Calculated properties

orthorhombic Cd$_3$Cu in Pmm2; HSE; calculated band gap: 0.00 eV
rhombohedral ordered Ca$_2$AsCl$_{0.5}$I$_{0.5}$ in R-3m; HSE; elastic stiffness c13: 17.27 GPa; elastic stiffness c33: 48.94 GPa; elastic stiffness c44: 15.24 GPa; Poisson's ratio (Voigt–Reuss–Hill average): 0.261; longitudinal wave speed c$_L$ in a polycrystal: 4.148 km s⁻¹; shear sound speed (polycrystalline): 2.359 km s⁻¹
Cu3TaS2Te2 in Cmm2, -3% uniaxial strain along [010]; HSE; calculated minimum direct energy gap: 2.285 eV
hexagonal TaNb$_5$C$_6$ in P-6; r²SCAN; E$_{form}$: -0.21 eV atom⁻¹
TiAgAl in P63/mmc; r²SCAN; DOS within ~0.2 eV of E$_F$: 0.903 states/eV per atom
CsRbLi2Mg2O4 in Cm; GGA-PBEsol; ε$_s$: 11.3
monoclinic Nb$_4$CN$_3$ in Pm; TM; E$_{form}$: -0.83 eV atom⁻¹
orthorhombic LaCuGa in Imm2; r²SCAN; cell volume per atom: 21.4 A^3/atom
monoclinic SbO$_2$F in Cc; HSE06+D3(BJ); cell volume per atom: 12.2 A^3/atom
orthorhombic K$_2$AuAs in Cmcm; N12-SX; calculated band gap: 1.48 eV
monoclinic CaP$_4$ in P2$_1$/c; GGA-PBEsol (remark: doubtful); mean electronic dielectric constant ε$_∞$: 9.547; long-wavelength index of refraction (isotropic average): 3.090
tetragonal HfPbO$_4$ in I-4m2; DFT-LDA (remark: doubtful: it includes the strain energy of another functional's geometry); E$_{form}$: -2.43 eV atom⁻¹
rhombohedral LiCeS$_2$ in R-3m; GGA-PBEsol; cell volume per atom: 20.9 A^3/atom
GaAlN2 in P4/nmm, at 2 GPa; HSE; calculated minimum direct energy gap: 3.741 eV
RhAlF6 in R-3; HISS; calculated band gap: 5.69 eV
KAl2F7 in Cmmm; DFT-LDA; E$_{form}$: -3.57 eV atom⁻¹
In4GaN4Sb in R3m; r2SCAN+D3(BJ) (remark: doubtful); DOS within ~0.2 eV of E$_F$: 0.113 states/eV per atom
fluorite CdF$_2$; vdW-DF-cx; cell volume per atom: 13.0 A^3/atom; vs experiment: volume 13.03 Å³/atom (diffraction)
cubic LiMoOsGa in F-43m, lattice fixed to that of LiMoOsAl; DFT-LDA; calculated band gap: 0.00 eV
rhombohedral Ge$_3$C in R3m, uniaxial strain ∥ [11-20]: -2.25%, transverse dimensions constant; r²SCAN (remark: doubtful); λ: 0.240; conduction-electron mean free path at 300 K: 10.50 nm
AlPO4 in Cmcm; HSE; cell volume per atom: 9.7 A^3/atom; vs experiment: AlPO4 (P3121): volume 12.86 Å³/atom (diffraction)
LiYAuTl in F-43m; GGA-PBEsol; Hill-averaged shear modulus G$_H$: 38.71 GPa; Hill-averaged Young's modulus: 99.91 GPa; elastic stiffness c11: 107.4 GPa; elastic stiffness c12: 65.64 GPa; elastic stiffness c44: 58.45 GPa; Poisson's ratio (Voigt–Reuss–Hill average): 0.291
monoclinic Zn$_6$Te$_5$S in Cm, +1% isotropic strain within the (001) plane; rVV10 (remark: without LO-TO splitting); highest Γ-point phonon frequency: 247 cm⁻¹
tetragonal WNb$_2$Si$_2$ in P4/mbm; r²SCAN; DOS within ~0.2 eV of E$_F$: 0.522 states/eV per atom
In3Ga2N4As in R3m, +2.25% uniaxial strain along [0001]; optB88-vdW; DOS within ~0.2 eV of E$_F$: 0.040 states/eV per atom
hexagonal Zr$_6$AuP$_2$ in P-62m; r²SCAN; E$_{form}$: -0.87 eV atom⁻¹
monoclinic Zr$_3$Te$_2$S$_2$Se$_2$ in Cm; vdW-DF-cx (remark: doubtful: it includes the strain energy of another functional's geometry); E$_{form}$: -1.31 eV atom⁻¹
rhombohedral BiFeO$_3$, (0001) biaxial strain, ε$_∥$ = -3%, ε$_⊥$ = 0; PBEsol0; net magnetic moment μ: 0.00 μB per atom; vs experiment: BiFeO3 (perovskite): saturation moment per atom 0.01 μB (in a saturating field, 5 K, weak ferromagnetism of canted antiferromagnet, epitaxial film, SQUID magnetometry)
orthorhombic LiSb$_3$O$_4$Cl$_2$ in Amm2, (100) biaxial strain, ε$_∥$ = +3%, ε$_⊥$ = 0; HSE; calculated minimum direct energy gap: 3.369 eV; energy relative to the unstrained structure: 10.81 meV atom⁻¹; average in-plane stress (tensile positive): 3.164 GPa
orthorhombic BaMo$_2$O$_4$ in Imma; r²SCAN; calculated band gap: 1.34 eV
luzonite-type In$_{0.75}$Ga$_{0.25}$As in P-43m; DFT-LDA; cell volume per atom: 26.3 A^3/atom
tetragonal YAlV$_2$O$_8$ in I-4; SevenNet-0 (machine-learned potential) (remark: without LO-TO splitting); highest Γ-point phonon frequency: 813 cm⁻¹